[r²SCAN] hexagonal LiBa₃P in P-6m2, hexagonal: calculated bandgap energy = 0.0 eV
[r²SCAN] hexagonal RbBeBO₃ in P-6, hexagonal: calculated minimum direct band gap = 4.42 eV
[r²SCAN, of the electrons alone, at long wavelengths] tetragonal Sr₃Be₄N₄Te in I4/mcm, tetragonal: real part of the refractive index = 2.316, birefringence magnitude = 0.011
[r²SCAN] orthorhombic Ca₃Sb₂ in Pnma, orthorhombic: density ρ = 3.71 g/cm3, energy relative to the most stable decomposition products = 24 meV atom⁻¹, atomization energy per atom = 3.46 eV atom⁻¹
[GGA-PBE] H3CO–Si(O)–S–Si–H dimers: strain and steric energy = 0.80 eV per dimer, ionization energy (IE) = 4.27 eV
[r²SCAN] tetragonal BaPt₂As₂ in P4/mmm, tetragonal (remark: the magnetic order is undecided): magnetization M = 0.1 μB/atom
[GGA-PBEsol] trigonal CaAl₂Si₂ in P-3m1, trigonal: heat of formation = -0.3 eV atom⁻¹
[our DFT code (PBE)] cation-initiated GaInAsSb on InAs under −0.5% strain (remark: positive if it keeps its carrier in the second material): valence-band discontinuity ΔE_V = -0.298 eV, CBM offset = 0.172 eV
[r²SCAN+rVV10] L10 TiGa in P4/mmm, (100) surface: surface energy σ = 2.2 J/m²
[r²SCAN+rVV10] ScTi3Sb in P4/nmm: density ρ = 5.31 g/cm3, atomization energy per atom = 4.85 eV atom⁻¹, D(E_F) = 0.903 per eV per atom
[GGA-PBE] (110) cubic Pa₃U surface in Pm-3m, cubic: surface energy σ = 1.5 J/m²
[VASP (PBE+U)] 10 nm Al₄Ga₁₄In₁₈N₃₆ film with Li–O defect complexes: defect level above the VBM = 0.7538 eV, nonradiative electron capture barrier = 0.0959 eV, log10 of the Shockley–Read–Hall lifetime = -8.61 s
[r²SCAN] CsScH2As2O8 in P-1: density ρ = 3.83 g/cm3, energy relative to the most stable decomposition products = -7 meV atom⁻¹, atomization energy per atom = 4.62 eV atom⁻¹
[r²SCAN] NiGa2 in Fm-3m, interstitial H: H binding energy (one added atom) = -0.70 eV, relaxation volume Ω_rel of an interstitial hydrogen atom = 2.5 Å³, change in the cell's net magnetic moment due to a single hydrogen interstitial = 0.00 Bohr magnetons
[HSE] tetragonal BaLa₂Se₄ in I-42d, tetragonal: calculated bandgap energy = 2.6 eV
[r²SCAN] tetragonal Hf₂Al in I4/mcm, tetragonal: heat of formation = -0.3 eV atom⁻¹
[HSE06+D3] trigonal AgScP₂S₆ in P-31c, trigonal: heat of formation = -0.8 eV atom⁻¹
[our DFT code (r²SCAN)] CdTe with 10^17.75 lithium dopant atoms per cubic centimetre, synthesized at 1000 °C with the anion share set to 1: log10 of the free hole concentration p in cm⁻³ = 19.15, log10 of the solubility limit in cm⁻³ = 21.40, solute supersaturation Δμ = -1.07 eV
[r²SCAN] tetragonal La₃Si₆N₁₁ in P4bm, tetragonal: volume = 13 A^3/atom [experimental value: volume 12.59 Å³/atom (293 K, diffraction)]
[r²SCAN] (10-12) hexagonal CaCuAs surface in P-6m2, hexagonal: surface energy σ = 1.0 J/m²
[HSE] monoclinic Cs₂HgI₄ in P2₁/m, monoclinic: calculated bandgap energy = 2.8 eV
[HSE] orthorhombic SrAl₂S₄ in Cccm, orthorhombic: calculated bandgap energy = 5.0 eV
[GGA-PBE] CsIrPb4 in P4/nbm: heat of formation = -0.1 eV atom⁻¹
[r²SCAN] orthorhombic YCu₄Al in Cmmm, orthorhombic: heat of formation = -0.3 eV atom⁻¹